DFT results

Q: What does DFT-HSE06 give for BiCs$_{2}$OF$_{5}$ (space group I4mm) (keeping the Cs$_{2}$SbOF$_{5}$ lattice)?
A: The calculated band gap is 3.61 eV.

Task: estimate the HSE03 result for SnTiO3 (space group P21/m).
Answer: calculated band gap 2.85 eV
As measured, SnTiO3 (R-3) has a band gap of 1.82 eV (powder, diffuse reflectance).